Computed values

1. PbTi₂ZrO₆ (I4̄2m, no. 121): PBEsol density of states within about 0.2 eV of the Fermi level 0.575 states/eV per atom, spin polarisation near the Fermi level 29.20 %, largest spin moment on one atom 0.404 μB
2. Cd₃SO₆ (P2₁/m, no. 11): HSE06@PBE calculated band gap 1.62 eV
3. Pb₂SnSe₃ (Pmmm, no. 47), under 4.5 GPa: PBE density of states within about 0.4 eV of the Fermi level 0.390 states/eV per atom
4. L12 PtAu3 (Pm-3m), +0.5% uniaxial strain along [111]: revPBE (remark: doubtful: the k-mesh, or the interpolation on it, may be too coarse) density of states within about 0.2 eV of the Fermi level 0.468 states/eV per atom, mean Fermi velocity 6.646 10⁵ m/s
5. W3AlC2 (P63/mmc): LDA density of states within about 0.4 eV of the Fermi level 0.616 states/eV per atom
6. Al₂B₃N₂P₃ (Cm, no. 8), ε_[010] = -1.5%, uniaxial: LDA (remark: doubtful) energy relative to the unstrained cell 2.739 meV/atom
7. ordered Ge₀.₂₅Si₀.₇₅O₂ (P3, no. 143), (112̄0) in-plane biaxial strain of -2%: PET-OMat-S+D3(BJ) (machine-learned potential) energy relative to the unstrained cell -9.098 meV/atom, mean in-plane stress, positive in tension 0.812 GPa
8. Zr2Ge2PI (P4mm): PET-MAD-S 1.6 (machine-learned potential) volume 21.6 Å³/atom
9. Al₆N₅As (P3m1, no. 156): PET-OMat-S (machine-learned potential) elastic constant C11 271.4 GPa, elastic constant C12 95.82 GPa, elastic constant C13 37.19 GPa, elastic constant C33 114.4 GPa, elastic constant C44 -277.9 GPa
10. 3C-SiC, under 12 GPa: Vashishta (force field) volume 9.9 Å³/atom [measured: SiC (F-43m) at ambient pressure: volume 10.35 Å³/atom (diffraction)]
11. YScTa₂O₈ (Cm, no. 8): PBEsol mean distance from the Y site to its 7 nearest neighbours 2.349 Å
12. Th2S3-type Ti₂O₃, (001) in-plane biaxial strain of +3%: GFN1-xTB (tight binding) volume 9.1 Å³/atom [measured: unstrained Ti2O3 (R-3c): volume 10.44 Å³/atom (diffraction)]